Calculated properties

At the PBEsol level, Pd11Mn (Immm, #71) ((001)-plane biaxial strain: +1.6%) (remark: not the ground state) shows a total magnetic moment per atom of 0.43 Bohr magnetons per atom. According to PBEsol, Hf3TiCu2 (Amm2) has an atomic volume of 17.4 A^3/atom. According to HSE06+D3, Sn2PtS3Se3 (P3m1) (-1% uniaxial strain along [1-100]) has a unit-cell parameter a of 3.661 Å, a c lattice constant of 17.82 Å, a density ρ of 6.109 g/cm^3, an average nearest-neighbor distance of 2.536 Å, a smallest first-neighbour distance of selenium of 2.474 Å and a first-shell Se bond distance (max.) of 2.664 Å. According to HSE06, Zr3Pd4As4 (I-42m) (on the lattice of Zr3Pd4Sb4) has a computed energy gap of 0.78 eV. At the r2SCAN level, MgAg2SiO4 (I-4, #82) shows an energy at which optical absorption first reaches 10 per micrometre of 4.418 eV, a reflectance R at λ = 589 nm of 10.89 %, a refractive index at a wavelength of 589 nm of 1.979, an imaginary part of the refractive index at 589 nm of 0.096, a refractive index at a wavelength of 193 nm of 2.120 and an imaginary part of the refractive index at 193 nm of 0.573. According to vdW-DF-cx, CuPN2 (I-42d) has a computed energy gap of 1.88 eV. According to MACE-MPA-0 (machine-learned potential), Cu2AgO4 (P-1, #2) (P-1 ordering, 50% unlike pairs) (remark: doubtful: it relaxed to a cell whose proportions differ from the given one's by over 8%) has a ΔE relative to the P-1 ordered structure (67% unlike pairs) of 29.73 meV atom⁻¹. According to r2SCAN, Rb2InAuH6 (I4/mmm) has an atomic volume of 14.9 A^3/atom. At the HSE06@PBE level, Bi2Hg3S2Cl8 (C2/m, #12) ((100)-plane biaxial strain: +0.8%) shows a computed lowest direct bandgap of 4.095 eV. In experiments on unstrained Bi2Hg3S2Cl8 (C2/m), the band gap is 3.26 eV (optical measurement). According to PBEsol, SnCuLiTe3 (P21/m, #11) has a density of states within about 0.4 eV of the Fermi energy of 0.271 states/eV per atom. According to SCAN, Mg4Ta2O9 (P3c1) (remark: doubtful: it includes the strain energy of another functional's geometry) has a ΔE relative to the P-3c1 ordered structure (50% unlike pairs) of 26.04 meV atom⁻¹. According to r²SCAN+D3(BJ), PdO2F5 (P1, #1) (ε_[001] = +1.2%, uniaxial) has an atomic volume of 12.3 A^3/atom.